Formula, Space group, System, experimental value, Theory, Remark, Result
Heusler MnNi2Si, -, -, -, DFT-PBE, -, density of states N(E) averaged over approximately EF ± 0.2 eV 0.684 states/eV per atom; Fermi-surface average of vF 3.920 10⁵ m/s; spin polarization around the Fermi energy -30.65 %; maximum atom-resolved spin moment 3.179 μB
RbMnVO4, R-3, -, -, DFT (r2SCAN), -, maximum atom-resolved spin moment 4.450 μB
CrSBr, -, "sheet, -2.4% uniaxial strain in its plane, at right angles to a shortest lattice vector", -, PBEsol+U, -, maximum atom-resolved spin moment 3.009 μB
rhombohedral B6N5As, "R32, #155", -, -, DFT (LDA), doubtful: it includes the strain energy of another functional's geometry, ΔEf -0.9 eV per atom
orthorhombic PdNiGeSi, "Pmn2_1, #31", -, -, DFT-PBE, -, maximum first-shell bond length around silicon 2.827 angstrom
hexagonal TaN, "P6_3/mmc, #194", (11-20) in-plane biaxial strain of -1.5%, -, RPBE, -, density of states N(E) averaged over approximately EF ± 0.2 eV 0.160 states/eV per atom; Fermi-surface average of vF 4.421 10⁵ m/s
rhombohedral KSbCrO4, "R-3, #148", -, -, PBE+U, -, volume per atom 17 Å³/atom
Si7C, C2/m, +2.25% biaxial strain in the (001) plane, -, GFN1-xTB (tight binding), -, density of states N(E) averaged over approximately EF ± 0.4 eV 0.121 states/eV per atom
tetragonal Cs2CuAsBr6, "P4/mmm, #123", -, -, DFT-PBEsol, -, volume per atom 30 Å³/atom
beta-tridymite SiO2, "P6_3/mmc, #194", 4 GPa, "SiO2 (high tridymite, P63/mmc) at ambient pressure: a = 5.03, c = 8.22 Å (high-temperature form), density = 2.2 g/cm³ (given as specific gravity)", DFT (r2SCAN), -, lattice constant a 5.194 angstrom; c-axis lattice parameter 8.472 angstrom; density 2.016 g/cm³; mean nearest-neighbor separation 1.590 angstrom; min. NN distance for Si 1.589 angstrom
orthorhombic Co2NiSi6, "Immm, #71", -, -, DFT-PBE, -, volume per atom 13 Å³/atom
monoclinic Ti2PdPtSi4, "Pm, #6", -, -, DFT-PBEsol, doubtful, density of states N(E) averaged over approximately EF ± 0.2 eV 0.307 states/eV per atom
NbW3S8, Imm2, -, -, DFT (r2SCAN), -, density of states N(E) averaged over approximately EF ± 0.4 eV 0.245 states/eV per atom
Mg2Cd2SeTe3, Cm, +1.6% uniaxial strain along [001], -, WC, -, calculated minimum vertical band gap 1.078 eV
orthorhombic ordered Ta0.5Nb0.5MoP2, "Amm2, #38", (001) in-plane biaxial strain of +3%, -, DFT (LDA), -, calculated E_gap 0.0 eV
α-Ga2O3, -, (0001) in-plane biaxial strain of +1%, "Ga2O3 (corundum, R-3c): highest zone-centre phonon = 686.7 cm⁻¹ (film, Raman scattering)", DFT-PBEsol, without LO-TO splitting, maximum zone-center phonon frequency (no LO-TO splitting) 656 cm⁻¹
trigonal Ni4Cu3Al7, "P3m1, #156", -, -, MACE-MPA-0 (machine-learned potential), -, softest optical mode frequency at q = 0 (negative if unstable) 25.09 cm⁻¹
HgZn5S4Se2, Cm, -, -, DFT (r2SCAN), -, volume per atom 22 Å³/atom
trigonal LaCuO2, "P3m1, #156", -, "LaCuO2 (3-layer polytype, R-3m): highest zone-centre phonon = 652 cm⁻¹ (powder, Raman)", SevenNet-0 (machine-learned potential), doubtful; without LO-TO splitting, maximum zone-center phonon frequency (no LO-TO splitting) 375 cm⁻¹
AuTe2I, Pmma, -1.2% biaxial strain in the (001) plane, -, DFT-PBEsol, doubtful, density of states N(E) averaged over approximately EF ± 0.2 eV 0.115 states/eV per atom
tetragonal perovskite BaTiO3, -, (100) in-plane biaxial strain of +3%, BaTiO3 (P4mm): electron mass = 6.5 m_e (n-type), revPBE, -, me* 0.67 mₑ
monoclinic ordered Sc0.5In0.5N, "Cm, #8", -, -, PET-OMat-S (machine-learned potential), without LO-TO splitting, maximum zone-center phonon frequency (no LO-TO splitting) 583 cm⁻¹
tetragonal ordered YSc0.5In0.5N2, "I-4m2, #119", (001) in-plane biaxial strain of +3%, -, DFT-PBE, -, strain perpendicular to the (001) plane -2.044 %
L12 PtNi3, "Pm-3m, #221", at the lattice parameters of PtCu3, -, DFT-PBEsol, -, single-crystal elastic constant C12 138.5 GPa; single-crystal elastic constant C44 112.1 GPa; maximum atom-resolved spin moment 0.723 μB; Hill-averaged Poisson ratio 0.292; polycrystalline longitudinal elastic wave velocity vl 4.815 km s⁻¹; transverse elastic wave velocity in the polycrystal 2.610 km s⁻¹
trigonal ordered Ga0.5Al0.5P, "P3m1, #156", -, -, DFT (r2SCAN), -, volume per atom 20 Å³/atom
tetragonal CoFe3, "P4/mmm, #123", (001) in-plane biaxial strain of -0.75%, -, DFT-PBEsol, -, volume per atom 11 Å³/atom
GaAlO3, Pm-3m, -, "GaAlO3 (alloy, R-3c): band gap = 6.45 eV (film, XPS energy-loss onset)", hybrid DFT (HSE06), -, calculated E_gap 0.0 eV
orthorhombic SnGe2O6, "C222, #21", -, -, DFT-PBEsol, -, volume per atom 18 Å³/atom
ScGeSbTe4, F222, -, -, DFT-PBE, -, lattice constant a 8.520 angstrom; b 8.526 angstrom; c-axis lattice parameter 11.95 angstrom; density 5.737 g/cm³; mean nearest-neighbor separation 2.967 angstrom
trigonal InGaSbCl, "P3m1, #156", 2 GPa, -, LDA+SOC, -, density of states N(E) averaged over approximately EF ± 0.2 eV 0.333 states/eV per atom
orthorhombic WTiSiGe, "Pmm2, #25", -, -, PET-MAD-S 1.6 (machine-learned potential), -, softest optical mode frequency at q = 0 (negative if unstable) 99.51 cm⁻¹
tetragonal KSbF6, "P4_2/mcm, #132", 10 GPa, -, PBEsol+D3(BJ), -, hole conductivity effective mass (directional harmonic mean) 4.037 mₑ